formula & space group & case & expt. & theory & remark & result \\
\hline
monoclinic As5Ga4Sb & Cm, monoclinic & - & - & PBE+D3 & - & theoretical band gap 0.00 eV \\
AlB2-type B2Y & P6/mmm, hexagonal & (0001) plane strained biaxially by +1% & - & r2SCAN & without LO-TO splitting & top zone-centre optical mode 602 cm-1 \\
hexagonal S2W & P6_3/mmc, hexagonal & (0001) plane strained biaxially by -1.5% & unstrained S2W (P63/mmc): smallest direct gap 1.97 eV (spectroscopic ellipsometry) & LDA (VWN) & - & theoretical direct band gap 2.028 eV \\
RbMn3As5O19 & Cm & - & - & PBE+U & - & mean atomic volume 15.0 Å³ per atom \\
trigonal GaN3ScY & P3m1, trigonal & using the YScInN3 cell parameters & - & PBE & - & mean nearest-neighbor separation 2.316 Å; average nearest-neighbor distance at the 6-coordinate Ga site 2.303 Å \\
wurtzite AlN & P6_3mc, hexagonal & uniaxially strained by -2.4% along [11-20], zero transverse strain & AlN (F-43m): highest zone-centre phonon 646 cm⁻¹ (film, infrared spectroscopic ellipsometry) & PBEsol & without LO-TO splitting & top zone-centre optical mode 733 cm-1 \\
monoclinic Ag3Au2Ga2In5 & Cm, monoclinic & - & - & r2SCAN & - & density of states within about 0.4 eV of the Fermi energy 0.302 states/eV per atom \\
tetragonal N2TiZr & P4/mmm, tetragonal & - & - & PBEsol & - & enthalpy of formation -1.88 eV per atom \\